Calculated properties

rock-salt BN by GFN1-xTB (tight binding) -> bulk modulus 376 GPa; vs observed: BN (zinc blende, F-43m): bulk modulus 400 GPa (Brillouin scattering)
Sn9Si3O16 [C222], -3% biaxial strain in the (001) plane by r²SCAN -> lattice constant a 11.40 Å, lattice constant b 11.62 Å, lattice constant c 5.799 Å, density 6.091 g/cm³, mean distance to the nearest neighbour 1.902 Å, shortest distance from Si to its first shell of neighbours 1.732 Å
rhombohedral Pb4Sb2S5Te2 [R-3m], uniaxially strained by -0.8% along [1-100] by rev-vdW-DF2 (remark: doubtful: the gap is so narrow that the bands may be inverted) -> hole mass (harmonic mean over directions) 0.101 m_e
R8 Ge [R-3] by SCAN -> density of states within about 0.2 eV of the Fermi level 0.117 states/eV per atom
monoclinic Zn4CdMgO6 [Cm] by RPBE (remark: doubtful: it includes the strain energy of another functional's geometry) -> formation energy -1.6 eV per atom
orthorhombic ordered Hf0.25Zr0.75O2 [C222] by PBEsol -> electron effective mass 0.61 electron masses
monoclinic ordered AlP0.25As0.75 [Cm], Cm site ordering, fraction of unlike pairs = 42% by PBE -> volume 23 Å³ per atom
trigonal Ge2Ga2Te5 [P-3m1] by LAK -> density of states within about 0.2 eV of the Fermi level 0.345 states/eV per atom
Zn2SSe [Pmn21] by r²SCAN -> longest distance from Zn to its first shell of neighbours 2.452 Å
wurtzite SiC, input structure: wurtzite (B4) by PBEsol -> formation energy -0.3 eV per atom; vs observed: SiC (phase not stated): formation enthalpy -65.3 kJ/mol (298 K)
Ge2Sb2Se5 [P-3m1] by r²SCAN+rVV10 -> volume 25 Å³ per atom
triclinic ordered Mg0.25Zn0.75O [P1], Cm site ordering, fraction of unlike pairs = 42% by rigid-ion Morse (force field) -> volume 12 Å³ per atom